Crystal, Symmetry, System, measured, Functional, Remark, Result
Mn3N2, #139, uniaxially strained by +3% along [001], "unstrained Mn3N2 (I4/mmm): ordered moment 3.4 μB (for Mn, 11 K, neutron powder diffraction)", rMS-RPBEl, not the ground state, density of states within about 0.2 eV of the Fermi energy 0.794 states/eV per atom; spin polarization P close to the Fermi level -10.14 %; largest local magnetic moment (spin contribution) 2.960 μB
Hg5BeSe5Te, #25, -, -, GAM, -, ΔHf 0.0 eV atom⁻¹
H3PO4, Cm, at 4 GPa, "H3PO4 (P212121) at ambient pressure: volume 8.10 Å³/atom (295 K, diffraction)", r2SCAN+D3(BJ), -, mean atomic volume 8 Å3/atom
Ca6Al2O, #225, with the lattice vectors of Ca6In2O, -, r2SCAN meta-GGA, -, computed band gap Eg 0.0 eV
WRu2Al6, Fmmm, -, -, PET-OMat-S (machine-learned potential), -, bulk modulus K 153 GPa
Bi2S3, #11, with the lattice vectors of Bi2Se3, -, r2SCAN+D4, -, strong optical absorption onset E_onset at 10 μm⁻¹ 2.251 eV; reflectance at 589 nm 37.23 %; refractive index at 589 nm 4.102; k (589 nm) 0.327; refractive index at 193 nm 0.995; k (193 nm) 1.504
CaSnO3, #148, -, -, HSE06 hybrid DFT, doubtful, harmonic average of the effective mass of holes over crystal directions 2.175 m0
B3Al4As6Bi, #44, -, -, HSE06 hybrid DFT, -, density of states within about 0.4 eV of the Fermi energy 0.081 states/eV per atom
orthorhombic LuNiO3, -, strained +4.5% in shear between [010] and [100], -, r2SCAN meta-GGA, -, mean nearest-neighbour (NN) spacing 1.976 Å; shortest Ni–neighbor distance in the first coordination shell 1.905 Å; maximum first-shell bond length around nickel 2.009 Å
Pt7In, Fm-3m, on the lattice of Hg7In, -, MS1, -, density of states within about 0.2 eV of the Fermi energy 2.200 states/eV per atom
HfZnGa, #194, -, -, DFT (PBEsol), -, ΔHf -0.4 eV atom⁻¹
Ru3Ir, #156, under biaxial strain of -2.4% in the (0001) plane, -, DFT (PBEsol), -, density of states within about 0.4 eV of the Fermi energy 0.799 states/eV per atom; ΔE vs. the undeformed cell 41.75 meV per atom; ⟨σ∥⟩ (tension positive) -21.32 GPa